compound, space group, expt., functional, volume per atom [A^3/atom]
Fe3CuO5, C2/m, -, r²SCAN+rVV10, 11.1
CrFeLiF6, Cmmm, -, r²SCAN+U, 11.2
ordered Rb2SiSe1.5S1.5, Cm, -, r²SCAN+rVV10, 30.7
OsFeSr2O6, P-1, -, PBE+U, 13.1
PtZrSi, Pnma, "volume 16.17 Å³/atom (295 K, diffraction)", r2SCAN, 16.4
BeZnMg2Te4, I-4, -, r²SCAN+rVV10, 29.0
Dy2RuGa6, Fm-3m, -, rev-vdW-DF2, 18.4
Mn2NiRbO6, Cm, -, r2SCAN, 14.2